DFT results

Formula	Space group	Functional	Result	measured
CaPd2SiP	I4mm, no. 107	HSE06	density of states within about 0.4 eV of the Fermi energy 0.324 states/eV per atom	-
L21 Co2MnGa	-	PBEsol	calculated band-gap energy 0.00 eV	band gap = 0 eV (a metal, no gap)